DFT results

LDA (VWN) run on Mg2RhAu4 (I4/mmm) finished: N(E) within ~0.2 eV of EF = 0.342 states/eV per atom
r²SCAN run on Sr3CaSO3 (Pm-3m) finished: effective mass of electrons = 0.49 mₑ
r²SCAN run on Al5Sn (Cmmm), on the lattice of Al5Ge finished: electron-phonon coupling strength λ = 0.459, mean free path le of conduction electrons at 300 K = 17.88 nm
r²SCAN run on Li2ZnSiS4 (I-4) finished: formation enthalpy = -1.2 eV atom⁻¹
PBEsol run on Ta3As (Pm-3n), lattice fixed to that of V3As (remark: doubtful) finished: N(E) within ~0.2 eV of EF = 0.350 states/eV per atom
r²SCAN run on Au (Im-3m) finished: N(E) within ~0.2 eV of EF = 0.271 states/eV per atom, Fermi velocity averaged over the Fermi surface = 14.63 10⁵ m/s, energy relative to fcc = 21.98 meV/atom
r²SCAN run on YPdAg4 (F-43m) finished: N(E) within ~0.2 eV of EF = 0.628 states/eV per atom, Drude plasma energy ħω_p averaged over directions = 4.763 eV, orientation-averaged ρλ product = 12.66 10⁻¹⁶ Ω m²
r²SCAN run on TiAu5 (Cmmm), under an applied pressure of 5 GPa (remark: without LO-TO splitting) finished: highest Γ-point phonon frequency = 217 cm^-1
HSEsol run on TiSi2-type RuAl2, (100)-plane biaxial strain: -0.5% finished: computed band gap = 0.6 eV [experiment: unstrained RuAl2 (Fddd): band gap 0.3 eV (polycrystal, 95% dense, Arrhenius fit of resistivity above 500 K)]
GFN1-xTB (tight binding) run on bulk Janus 3R-MoSSe, under an applied pressure of 2 GPa (remark: doubtful: it relaxed to a cell whose proportions differ from the given one's by over 8%) finished: frequency of the lowest Γ-point optical mode (negative values denote imaginary frequencies) = 174.2 cm^-1
LDA run on YScBi2O8 (P2) finished: effective mass of electrons = 0.36 mₑ
PBEsol run on Ti2AgH2 (I4/mmm), lattice fixed to that of Ti2FeH2 (remark: without LO-TO splitting) finished: highest Γ-point phonon frequency = 1487 cm^-1
PBEsol run on Zn2SnSiO6 (R3) finished: ΘD (elastic) = 425.4 K
PET-OMat-S (machine-learned potential) run on ReRh2Al3 (P4/mmm) finished: volume = 14 Å3/atom
r²SCAN run on TaZn2 (Immm), lattice fixed to that of TaPd2 finished: N(E) within ~0.2 eV of EF = 0.865 states/eV per atom, Fermi velocity averaged over the Fermi surface = 3.379 10⁵ m/s, Drude plasma energy ħω_p averaged over directions = 4.833 eV, orientation-averaged ρλ product = 8.759 10⁻¹⁶ Ω m²
LDA run on Ti3Ag2Ga (P4/mmm) finished: N(E) within ~0.2 eV of EF = 1.016 states/eV per atom
r²SCAN+rVV10 run on HfTiMnAu (P4mm) finished: N(E) within ~0.2 eV of EF = 0.747 states/eV per atom, Fermi velocity averaged over the Fermi surface = 3.470 10⁵ m/s
PBEsol run on Sc4BSe3 (Cmmm) finished: frequency of the lowest Γ-point optical mode (negative values denote imaginary frequencies) = 112.3 cm^-1, electron-phonon coupling strength λ = 0.225, mean free path le of conduction electrons at 300 K = 9.888 nm
r²SCAN+D3(BJ)-ATM run on Cs2MgI2Br2 (I4/mmm) finished: formation enthalpy = -2.0 eV atom⁻¹
EAM (force field) run on Pt2Cu5Ni (I4/mmm), (100)-plane biaxial strain: +2% (remark: without LO-TO splitting) finished: highest Γ-point phonon frequency = 280 cm^-1
r²SCAN run on MgIn2Se4 (I-42m), (110)-plane biaxial strain: -0.8% (remark: without LO-TO splitting) finished: highest Γ-point phonon frequency = 287 cm^-1
PBEsol run on Nb2Mn3Sn (R-3m) (remark: without LO-TO splitting) finished: highest Γ-point phonon frequency = 382 cm^-1
HSE06 run on BaIr3B2 (P6/mmm) finished: frequency of the lowest Γ-point optical mode (negative values denote imaginary frequencies) = 96.79 cm^-1
SOGGA run on RbAgAlF6 (C2) finished: volume = 17 Å3/atom